When a (100)-oriented surface of O6 Pb1 Sr1 Ti1 Zr1 (I-4) (slab thickness = 11.4 Å) is calculated with DFT (r2SCAN), the E_surf is 1.14 J m⁻².
When a (001)-oriented surface of Al4 Ni3 (C2/m) (slab thickness = 6.2 Å) is calculated with DFT (r2SCAN) (remark: doubtful: it includes the strain energy of another functional's geometry), the E_surf is 2.35 J m⁻².
We ran DFT-PBE on a neutral Co-on-Ge antisite in Co4GeSi3 (R3) (32-atom cell) (remark: doubtful: the moment doesn't fit the electron count, so bands are partly filled on this k-mesh) and found that its total spin moment per cell is 4.778 Bohr magnetons and its maximum site-projected spin moment is 1.779 Bohr magnetons.
When a (111)-oriented surface of cubic diamond (C) (hydrogen-terminated film, 8.2 Å thick) is calculated with hybrid DFT (HSE06), the electron affinity (EA) is 0.79 eV.
We ran DFT-PBE on O6 Pb2 Ti1 Zr1 (Amm2) and found that its bulk elastic modulus is 62 GPa. Experiment gives PbZr0.5Ti0.5O3 (alloy) a bulk modulus of 76 GPa (ceramic, sample possibly porous).
We ran DFT-PBEsol on Cd3 Hg1 S4 (Cm) and found that its crystal density is 5.531 g cm⁻³, its avg. NN distance r_NN is 2.528 Å, its unit cell dimension a is 15.27 Å, its lattice constant b is 4.142 Å, its c-axis length is 7.162 Å and its lattice angle β of the conventional cell is 118.0 degrees.
When sphalerite (ZnS) is calculated with PET-MAD-S 1.6 (machine-learned potential), the atomic volume is 19.6 Å3/atom. Measurements on it find a volume of 19.09 Å³/atom (diffraction).
We ran DFT-PBEsol on a (11-20)-oriented surface of Al1 B1 N2 (P3m1) (slab thickness = 5.7 Å) and found that its VBM depth below vacuum is 5.15 eV.
When a (101)-oriented surface of La1 Mn2 Si2 (I4/mmm) (slab thickness = 3.7 Å) is calculated with DFT-PBEsol, the net magnetization is 1.20 Bohr magnetons per atom.
When Al8 As5 P3 (Cm) is calculated with DFT-PBE, the unit cell dimension a is 26.20 Å, the lattice constant b is 3.998 Å and the c-axis length is 6.917 Å.
We ran TPSS on a neutral Ag-on-W antisite (site 2 of 2) in W3Ag (P2/m) (24-atom cell, Ag-rich) (remark: doubtful: it includes the strain energy of another functional's geometry) and found that its formation energy is 1.59 eV.
We ran PBE+SOC on a sheet of Mo1 Nb2 S4 Se4 Ta1 and found that its DOS near E_F (about ±0.4 eV) is 0.577 states/eV per atom.
When the (100) surface of CsScF4 (I-4m2) (16.2 Å film) is calculated with DFT-PBE, the electron affinity (EA) is 2.32 eV.
When Pb1 S2 Se2 Sn3 (P4/mmm) is calculated with PET-OMat-S (machine-learned potential) (remark: doubtful: the cell and its end members may not have kept one structure), the formation energy referenced to the Pm-3m phases of Sn3PbSe4 and Sn3PbS4 is 17.79 meV atom⁻¹.
When a (10-10)-oriented surface of wurtzite HgS (P63mc) (slab thickness = 14.4 Å) is calculated with DFT (r2SCAN), the VBM depth below vacuum is 5.74 eV. Experimentally, HgS (phase not stated) has an ionisation energy of 5.9 eV (photoelectric threshold).
We ran HSE06@PBE on a sheet of WMoSe2Te2 (Cm) (1 layer) and found that its computed bandgap is 1.81 eV.
We ran DFT-PBEsol on InAlP2 (Pmn21) and found that its unit cell dimension a is 4.005 Å, its lattice constant b is 8.023 Å, its c-axis length is 5.662 Å, its crystal density is 3.719 g cm⁻³, its avg. NN distance r_NN is 2.403 Å and its mean Al–neighbor distance (4 nearest neighbors) is 2.382 Å.
When a (110)-oriented surface of Fe1 Mn1 Ni2 (P4mm) (slab thickness = 3.5 Å) is calculated with DFT-PBE (remark: doubtful), the maximum site-projected spin moment is 3.741 Bohr magnetons.
When a (100)-oriented surface of Co1 Ni2 Si6 (Immm) (slab thickness = 3.8 Å) is calculated with vdW-DF-C09, the work function Φ is 4.59 eV.
We ran RPBE on GeSiO4 (C2221) (remark: doubtful: it includes the strain energy of another functional's geometry) and found that its heat of formation is -1.92 eV/atom.
When a (110)-oriented surface of zinc-blende HgSe (slab thickness = 6.6 Å) is calculated with hybrid DFT (HSE06), the VBM depth below vacuum is 5.76 eV. In the lab, HgSe (F-43m) shows an ionisation energy of 5.8 eV (photoelectric threshold).
When the (110) surface of Pb2SeTe (P4mm) (6.3 Å film) is calculated with DFT (r2SCAN), the avg. NN distance r_NN is 2.885 Å, the vertical distance between the film's topmost and bottommost nuclei is 3.370 Å and the minimum interatomic distance is 2.781 Å.
We ran DFT-PBE on Li1 Pt1 (P-6m2) (remark: doubtful) and found that its DOS near E_F (about ±0.2 eV) is 0.310 states/eV per atom.
When a (010)-oriented surface of Pt3 S2 Se4 (C2/m) (slab thickness = 11.1 Å) is calculated with DFT-PBEsol, the E_surf is 1.24 J m⁻².
When a neutral Se vacancy in Ni1 Se1 Te1 (P3m1) (pure-element reservoirs, 27-atom supercell) is calculated with PET-OMat-S (machine-learned potential) (remark: doubtful: it includes the strain energy of another functional's geometry), the formation energy is 0.91 eV.
We ran DFT-PBEsol on a neutral Cl vacancy in Ca3AsCl3 (Pm-3m) (28-atom cell) and found that its total spin moment per cell is 1 Bohr magnetons and its maximum site-projected spin moment is 0.022 Bohr magnetons.
We ran DFT (r2SCAN) on a (001)-oriented surface of Mo1 W2 (I4/mmm) (slab thickness = 14.2 Å) and found that its work function Φ is 4.06 eV.
We ran PBE0+D3(BJ)-ATM on a (10-10)-oriented surface of Ge3 Sn1 (P-3m1) (hydrogen-terminated film, 14.4 Å thick) and found that its computed bandgap is 1.41 eV.
When Fe3Co3Pd2PtNi3 (Pm) is calculated with EAM (force field), the atomic volume is 12.1 Å3/atom.
We ran DFT (LDA) on a (110)-oriented surface of InSb-I (slab thickness = 13.7 Å) and found that its VBM depth below vacuum is 4.68 eV. Experiment gives it an ionisation energy of 4.77 eV (single crystal, (110) face, photoelectric threshold).
We ran DFT-PBE on a (001)-oriented surface of rock-salt HfN (slab thickness = 4.5 Å) and found that its work function Φ is 2.85 eV. In experiments on HfN (Fm-3m), the work function is 3.7 eV.
We ran PET-OMAD-S (machine-learned potential) on a neutral C interstitial defect in rhombohedral Sb (R-3m) (pure-element reservoirs, 32-atom supercell) and found that its formation energy is 3.64 eV.